Simulation summary

r2SCAN predicts that W2IrPt (space group Pmm2) has a B0 of 341 GPa. LDA gives GaB2N2P (space group I-4m2) a B0 of 225 GPa. LDA predicts that B3 BeSe (under 12 GPa) has a B0 of 128 GPa. Measurements on BeSe (zinc blende (B3), F-43m) at ambient pressure find a bulk modulus of 92.2 GPa (powder, 300 K). PET-MAD-S 1.6 (machine-learned potential) predicts that Al2ScInN4 (space group R-3m) has a B0 of 226 GPa. PET-OMat-S+D3(BJ) (machine-learned potential) gives YInN2 (space group P-4m2) a B0 of 115 GPa. PET-OMAD-S (machine-learned potential) gives L12 ZrAl3 a B0 of 95 GPa. PBEsol gives Rb (space group I4/mmm) a B0 of 3 GPa. Experimentally, Rb (cubic, Im-3m) has a bulk modulus of 2.6 GPa (298 K). PET-OMAD-S (machine-learned potential) gives ScB2 (space group P6/mmm) (constrained to the YB2 lattice) a B0 of 88 GPa. In experiments on ScB2 (P6/mmm), the bulk modulus is 196 GPa (powder, high-pressure X-ray diffraction). PET-OMAD-S (machine-learned potential) gives AlBN2 (space group P-4m2) a B0 of 262 GPa. SevenNet-l3i5 (machine-learned potential) predicts that ScCdGe (space group P63mc) has a B0 of 70 GPa. PBEsol gives Sc2Fe (space group I4/mcm) a B0 of 94 GPa. PET-OMAD-S (machine-learned potential) gives Li2InGaTe4 (space group I-4) a B0 of 27 GPa. PET-OMAD-S (machine-learned potential) gives HfTaCN (space group P4/mmm) a B0 of 272 GPa. PBEsol predicts that ordered Ga0.5Al0.5N (space group R3m) (uniaxially strained by -1% along [1-100]) has a B0 of 199 GPa. PET-OMAD-S (machine-learned potential) gives zinc-blende ZnTe a B0 of 49 GPa. In the lab, it shows a bulk modulus of 51 GPa (cubic ZnS type, mean cation polyhedral modulus, equals crystal's by symmetry). PBE gives zinc-blende BeS a B0 of 93 GPa. Measurements on it find a bulk modulus of 105 GPa.